| Compound | Symmetry | Functional | Volume [Å³ per atom] | measured |
|---|---|---|---|---|
| RuZn6 | Fm-3m | r²SCAN | 14.9 | - |
| Cs2(SH)Cl | P4/nmm | r²SCAN+rVV10 | 29.0 | - |
| HgAl2Cl8 | C2/c | r²SCAN+rVV10 | 26.3 | - |
| NiHfAsO6 | P42nm | r²SCAN+U | 10.5 | - |
| CmCu2P2 | P-3m1 | r²SCAN | 17.2 | - |
| TiVW | P4/nmm | r²SCAN | 15.4 | - |
| Ca5InAl5 | P-6m2 | r²SCAN | 25.5 | - |
| La2Au2Si3 | Cmcm | r²SCAN | 21.2 | - |
| VCo2Zn | Fm-3m | r²SCAN | 11.7 | - |
| Mg3Pt2Sn2 | P63/mmc | r²SCAN | 20.1 | - |
| Cs3KTc2O8 | C2/m | r²SCAN | 21.5 | - |
| C6H9O9P3 | P-1 | r²SCAN+rVV10 | 9.9 | volume 10.34 Å³/atom (120 K, diffraction) |